First-principles data

GAM run on TaCsF3 (Pm-3m, #221) finished: volume = 17.8 Å³/atom
PET-MAD-S 1.6 (machine-learned potential) run on NaAlTe2 (P-4m2) finished: bulk modulus = 29 GPa
r2SCAN+D4 run on BaSrCu2S2F2 (P4mm), +2.4% shear strain between [110] and [001] finished: energy relative to the unstrained cell = 1.313 meV/atom, shear stress = 0.993 GPa
r²SCAN run on ZnSe (Cm, #8) finished: highest zone-centre vibration of the computed cell = 228.1 cm⁻¹
r²SCAN run on Sc2GaN3 (P-3m1), +1% biaxial strain in the (0001) plane, other dimensions held finished: computed band gap = 1.18 eV
r²SCAN run on Ni4Mo (I4/m, #87) finished: lattice constant a = 5.671 Å, lattice constant c = 3.521 Å, density = 9.698 g/cm³, mean distance to the nearest neighbour = 2.507 Å; vs lab value: a = 5.72, c = 3.564 Å
rev-vdW-DF2 run on Li2CdSiSe4 (I-4) (remark: without LO-TO splitting) finished: top optical phonon = 396 cm-1
r2SCAN+rVV10 run on PtZrHfSe6 (P3m1, #156), biaxial ε∥ = +0.5%, (0001) plane finished: lowest optical phonon at the zone centre (negative if imaginary) = 19.93 cm⁻¹
r2SCAN+rVV10 run on HfPbS3Te (P3m1) finished: density = 6.493 g/cm³, mean distance to the nearest neighbour = 2.714 Å, lattice constant a = 3.683 Å, lattice constant c = 13.27 Å, mean distance from the Pb site to its 3 nearest neighbours = 2.643 Å
PBEsol run on Au2GeSe3 (Cc) finished: hole mass (harmonic mean over directions) = 0.640 m_e, shear modulus (Hill average) = 14.53 GPa, Young's modulus (Hill average) = 37.33 GPa, Poisson's ratio (Hill average) = 0.285, longitudinal speed of sound in a polycrystal = 2.421 km/s
r2SCAN+D3(BJ) run on Al2S2ClBr (Cm, #8) finished: volume = 25.0 Å³/atom
PBEsol run on W5TiSb2 (P-4m2, #115) (remark: without LO-TO splitting) finished: top optical phonon = 320 cm-1
PBEsol run on RuSi2Al6 (P-62m, #189) finished: computed band gap = 0.00 eV
LDA+SOC run on NiTi3 (P4/mmm, #123), fixed Zr3Ni cell finished: density of states within about 0.2 eV of the Fermi level = 1.680 states/eV per atom, mean Fermi velocity = 1.709 10⁵ m/s
MACE-MPA-0 (machine-learned potential) run on La2PSb (P4/mmm, #123) (remark: without LO-TO splitting) finished: top optical phonon = 153 cm-1
HSEsol run on Ni2ZrSi2 (I4/mmm, #139) finished: volume = 13.2 Å³/atom; vs lab value: volume 13.61 Å³/atom (diffraction)